Computed values

DFT (PBEsol) predicts that cubic IrPdCuAl (No. 216) has a volume of 13.2 Å³ per atom.
GW (G₀W₀@HSE06) gives tetragonal Sr4GeTe5 (No. 139) (at the lattice parameters of Sr4SnTe5) a computed band gap of 1.67 eV.
HSE06 hybrid DFT gives cubic BaSrCdMoO6 (No. 216) a computed band gap of 3.73 eV.
SevenNet-l3i5 (machine-learned potential) gives Nb2MoCo (P4/mmm) (remark: without LO-TO splitting) a highest zone-center phonon frequency of 217 cm⁻¹.
r2SCAN meta-GGA gives monoclinic CsRb3Pd2Te4 (No. 5) (remark: doubtful) a static dielectric constant of 9.8.
r2SCAN meta-GGA predicts that monoclinic Sn7Se2Te5 (No. 12) (at the lattice parameters of Pb7Se2Te5) (remark: doubtful: the gap is so narrow that the bands may be crossed or inverted) has a computed smallest direct gap of 0.122 eV.
DFT (PBEsol) predicts that LaIr2B2C (I4/mmm) (remark: without LO-TO splitting) has a highest zone-center phonon frequency of 1207 cm⁻¹.
r2SCAN-L gives tetragonal Nb2Rh2BiSb (No. 115) a net magnetic moment of 0.00 μB per atom.
r2SCAN meta-GGA gives tetragonal TiNi2Si2 (No. 139) a volume of 12.7 Å³ per atom.
r2SCANh+SOC predicts that trigonal InGa5PSb5 (No. 156) (remark: doubtful: the k-points may have missed a band edge, or a crossing of bands) has a computed band gap of 0.47 eV.
r2SCAN meta-GGA predicts that Sr2CaMg3 (P4/mmm) has a resistivity times mean free path, ρλ (along c) of 13.86 10⁻¹⁶ Ω m².
mBEEF gives rhombohedral InCu2Sn4 (No. 166) (biaxial ε∥ = +2%, (11-20) plane) a computed band gap of 0.00 eV.
vdW-DF-cx gives half-Heusler MgPtSb (F-43m) (remark: without LO-TO splitting) a highest zone-center phonon frequency of 241 cm⁻¹.
In the lab, Ga0.2In0.8As (alloy, F-43m) shows a band gap of 0.51 eV (film, 300 K, direct, epitaxial single crystal on (100) GaAs, n = 1e17 to 1e18 cm-3, electroreflectance). HSE06 hybrid DFT gives In4GaAs5 (Imm2) (-2% uniaxial strain along [100]) a computed smallest direct gap of 0.446 eV.
MVS gives AuGaS2 (I-42d) a mean electron effective mass of 0.16 electron masses.
MACE-MPA-0 (machine-learned potential) gives orthorhombic InB3Sb2As2 (No. 38) (remark: without LO-TO splitting) a highest zone-center phonon frequency of 453 cm⁻¹.
r2SCAN meta-GGA predicts that orthorhombic TaPt2 (No. 63) has a formation energy of -0.81 eV per atom.
DFT (PBEsol) predicts that tetragonal TiRu5Si4 (No. 123) has a volume of 12.7 Å³ per atom.
Measurements on unstrained Sr2TiO4 (I4/mmm) find a band gap of 3.25 eV (powder, photoelectrochemical photocurrent spectrum). r2SCAN meta-GGA gives Ruddlesden-Popper Sr2TiO4 (No. 139) ([001], [110] shear strain component = +2.25%) a computed band gap of 2.43 eV.
DFT-LDA predicts that tetragonal TaNbAu (No. 129) has a formation energy of -0.14 eV per atom.
DFT (PBEsol) predicts that tetragonal LaRhAu2 (No. 139) has a bulk modulus of 132 GPa.
DFT-LDA gives rhombohedral ordered Hf0.5Zr0.5N (No. 166) a volume of 11.4 Å³ per atom.
HISS+SOC predicts that Ca2ZnC3N6 (C2/m) (at 16 GPa) has a volume of 11.0 Å³ per atom.
WC gives tetragonal BaScGaTe4 (No. 111) a computed smallest direct gap of 1.718 eV.
r2SCAN meta-GGA gives orthorhombic Ba2Au4ZnGaIn2 (No. 21) (+2% biaxial (001) strain at constant perpendicular cell length) a density of states within about 0.2 eV of the Fermi level of 0.537 states/eV per atom, an energy relative to the unstrained cell of 7.801 meV/atom and a mean in-plane stress, positive in tension of 2.328 GPa.
SG4 predicts that Ti2Rh (I4/mmm) (-3.6% biaxial strain in the (001) plane, other dimensions held) (remark: doubtful: the average over energy may be far from the value at the Fermi level itself, and can even change the other way) has a density of states within about 0.2 eV of the Fermi level of 0.400 states/eV per atom.
r2SCAN meta-GGA gives SrAgGe3 (I4mm) a volume of 22.0 Å³ per atom.
DFT (PBEsol) gives trigonal RbAgPbF6 (No. 149) (remark: doubtful) a mean electronic relative permittivity of 2.377 and a long-wavelength refractive index (mean over directions) of 1.542.
HSE06 hybrid DFT predicts that orthorhombic VWIrPt (No. 47) (remark: without LO-TO splitting) has a highest zone-center phonon frequency of 236 cm⁻¹.
In experiments on unstrained FeSi2 (P4/mmm), the volume is 12.47 Å³/atom (diffraction). r2SCAN meta-GGA predicts that α-FeSi2 (biaxial ε∥ = -1.6%, (001) plane) has a volume of 11.9 Å³ per atom.
DFT (PBEsol) predicts that monoclinic Sc2Te2Se (No. 9) ([010], [001] shear strain component = +3%) has an energy relative to the unstrained cell of 2.674 meV/atom and a shear stress of 1.047 GPa.
HSE06 hybrid DFT gives tetragonal EuAg2Si2 (No. 139) a net magnetic moment of 1.40 μB per atom.